Simulation summary

- Na2Cd3Se4 (P-43m): PBE+D3(BJ) volume per atom 28 Å^3/atom
- CdCrTe2 (Cm): PBE (remark: not the ground state) net spin moment 0.0 Bohr magnetons per atom
- AlWN2 (Imm2): PET-OMat-S (machine-learned potential) volume per atom 10 Å^3/atom
- NaMgAs (P4/nmm), under biaxial strain of -2.25% in the (001) plane: WC volume per atom 22 Å^3/atom; vs experiment: unstrained NaMgAs (P4/nmm): volume = 23.18 Å³/atom (diffraction)
- epsilon-HfH2 (I4/mmm): r2SCAN (remark: without LO-TO splitting) maximum zone-center phonon frequency (no LO-TO splitting) 1412 cm⁻¹
- Ba3Fe3In2 (P63/mmc): PBE volume per atom 29 Å^3/atom
- Nb5C2N3 (R-3m): PBE (remark: doubtful) D(E) averaged from about 0.2 eV below to about 0.2 eV above E_F 0.412 states/eV per atom
- RbLiAu2 (P4/mmm), at 8 GPa: PBE+D3(BJ) D(E) averaged from about 0.2 eV below to about 0.2 eV above E_F 0.236 states/eV per atom